{"compound": "InAl2P3", "space_group": "P3m1", "method": "HSE06", "calculated min. direct gap [eV]": 2.790}
{"compound": "WGe2", "space_group": "I4/mmm", "system": "+0.75% uniaxial strain along [001]", "method": "PBE+SOC", "DOS within ~0.2 eV of E_F [states/eV per atom]": 0.290, "average Fermi velocity [10⁵ m/s]": 4.550}
{"compound": "NaBa2Mn3O6", "space_group": "Fmmm", "method": "PBE+U", "magnetic moment per atom [μ_B/atom]": 0.83}
{"compound": "LiZnF3", "space_group": "Cmcm", "method": "PBEsol+D3(BJ)", "calculated bandgap [eV]": 4.76}
{"compound": "MgCdZn2O4", "space_group": "I4/mmm", "method": "LDA", "atomic volume [Å^3/atom]": 10.3}
{"compound": "InGaN2", "space_group": "P3m1", "system": "+1% biaxial strain in the (0001) plane", "method": "PBEsol", "strain energy [meV per atom]": 2.323, "mean biaxial stress (tension positive) [GPa]": 2.883}
{"compound": "GdOs4B4", "space_group": "P42/n", "method": "PBE+U", "atomic volume [Å^3/atom]": 12.8}
{"compound": "HgBiO2", "space_group": "P6_3/mmc", "system": "at 3 gigapascals", "method": "BLYP", "DOS within ~0.2 eV of E_F [states/eV per atom]": 0.478}
{"compound": "W3Mo2CrN6", "space_group": "C2/m", "system": "biaxially strained by +2.4% in the (001) plane, cell otherwise fixed", "method": "PBE", "DOS within ~0.4 eV of E_F [states/eV per atom]": 0.474, "spin polarization near E_F [%]": 13.14, "highest spin magnetic moment among all atomic sites [μ_B]": 2.216, "strain energy [meV per atom]": 27.77, "mean biaxial stress (tension positive) [GPa]": 17.71}
{"compound": "2H-WSSe", "space_group": "P63mc", "method": "TPSS", "remark": "doubtful: it includes the strain energy of another functional's geometry", "E_form [eV per atom]": -0.66}
{"compound": "Mg2PtPb", "space_group": "P6_3/mmc", "method": "PET-OMAD-S (machine-learned potential)", "E_form [eV per atom]": -0.36}
{"compound": "ordered W0.5Mo0.5O3", "space_group": "P4cc", "system": "biaxial ε_∥ = -0.5%, (100) plane", "method": "CHGNet 0.3.0 (machine-learned potential)", "remark": "doubtful", "strain energy [meV per atom]": 0.465, "mean biaxial stress (tension positive) [GPa]": -1.052}
{"compound": "SnAsGe2", "space_group": "Pmm2", "method": "PET-OMat-S (machine-learned potential)", "softest optical mode frequency at q = 0 (negative if unstable) [cm⁻¹]": 56.12}
{"compound": "Ni3Au3Al2", "space_group": "R3m", "system": "at 20 gigapascals", "method": "PBEsol", "atomic volume [Å^3/atom]": 12.6}
{"compound": "NbWMo2S8", "space_group": "P3m1", "system": "+1.5% [1-100] uniaxial strain", "method": "PBE+D3(BJ)", "atomic volume [Å^3/atom]": 17.8}
{"compound": "lanthana", "space_group": "P6/mmm", "method": "MACE-MPA-0 (machine-learned potential)", "E_form [eV per atom]": -3.36, "measured": "La2O3 (P-3m1): formation enthalpy -1799 kJ/mol, or -3.7291 eV/atom (298 K)"}
{"compound": "In4AlBP6", "space_group": "P3m1", "method": "PBE", "calculated bandgap [eV]": 0.00}
{"compound": "WMn3Co4P4", "space_group": "Pm", "system": "+1.5% biaxial strain in the (100) plane", "method": "SevenNet-0 (machine-learned potential)", "strain energy [meV per atom]": 2.931, "mean biaxial stress (tension positive) [GPa]": 2.696}
{"compound": "ordered Mg0.5Zn0.5O", "space_group": "P3m1", "system": "P3m1 configuration, 17% heteroatomic pairs", "method": "PBE", "atomic volume [Å^3/atom]": 12.3}
{"compound": "Bi2Te2Se", "system": "sheet", "method": "PBEsol", "reciprocal of the direction-averaged inverse hole effective mass [m_e]": 0.321}
{"compound": "HfW3S4O4", "space_group": "Cmmm", "system": "biaxial ε_∥ = +1.5%, (001) plane", "method": "optB88-vdW", "calculated bandgap [eV]": 0.00}
{"compound": "InGaAl3As5", "space_group": "R3m", "system": "+0.75% biaxial strain in the (0001) plane", "method": "GFN1-xTB (tight binding)", "strain energy [meV per atom]": 0.881, "mean biaxial stress (tension positive) [GPa]": 0.821}
{"compound": "Ce2Pt2CdPb", "space_group": "Cm", "system": "+3% biaxial strain in the (001) plane", "method": "PBE", "remark": "doubtful: the average over energy may be far from the value at the Fermi level itself, and can even change the other way", "DOS within ~0.2 eV of E_F [states/eV per atom]": 2.299, "spin polarization near E_F [%]": 68.25}
{"compound": "tantala", "space_group": "Cmmm", "system": "-2% [010] uniaxial strain", "method": "CHGNet 0.3.0 (machine-learned potential)", "atomic volume [Å^3/atom]": 14.0, "measured": "unstrained Ta2O5 (Pmmm): volume 12.73 Å³/atom (diffraction)"}
{"compound": "Ge2STe", "space_group": "P4/mmm", "method": "PBE", "atomic volume [Å^3/atom]": 24.0}
{"compound": "SnGe2O6", "space_group": "C2", "system": "biaxial ε_∥ = +2.4%, (001) plane", "method": "HSE06@PBE", "calculated bandgap [eV]": 4.45}
{"compound": "BaSrHgBi2", "space_group": "P3m1", "method": "PET-OMAD-S (machine-learned potential)", "softest optical mode frequency at q = 0 (negative if unstable) [cm⁻¹]": 51.93}
{"compound": "LaGaAl2Sb4", "space_group": "Cm", "system": "keeping the InGaAl2Sb4 lattice", "method": "r²SCAN", "average nearest-neighbor distance [Å]": 2.648, "mean bond length between the La site and its 4 nearest neighbours [Å]": 3.018}
{"compound": "SrPbTi2O6", "space_group": "P4mm", "system": "at 5 gigapascals", "method": "PBE", "volumetric strain [%]": -5.811}
{"compound": "wurtzite GaN", "space_group": "P63mc", "method": "PET-OMat-S+D3(BJ) (machine-learned potential)", "arithmetic mean of the Voigt and Reuss shear moduli [GPa]": 115.5, "Young's modulus E in the Hill approximation [GPa]": 283.8, "elastic stiffness constant C11 [GPa]": 340.0, "elastic stiffness constant C12 [GPa]": 106.8, "elastic stiffness constant C13 [GPa]": 74.11, "elastic stiffness constant C33 [GPa]": 377.5, "measured": "shear modulus 121 GPa (hexagonal, Voigt average of measured single-crystal stiffnesses), Young's modulus 305 GPa (hexagonal, Voigt average of measured single-crystal stiffnesses), C11 390 GPa (wurtzite), C12 145 GPa (single crystal, 300 K), C13 106 GPa (wurtzite, single crystal, bulk), C33 398 GPa (wurtzite, single crystal, bulk)"}
{"compound": "AgNiAsCl", "space_group": "R3m", "system": "biaxial ε_∥ = +0.8%, (0001) plane", "method": "PET-OMat-S (machine-learned potential)", "atomic volume [Å^3/atom]": 18.7}
{"compound": "ScBN2", "space_group": "P-6m2", "method": "SevenNet-l3i5 (machine-learned potential)", "remark": "doubtful: it includes the strain energy of another functional's geometry", "E_form [eV per atom]": 0.22}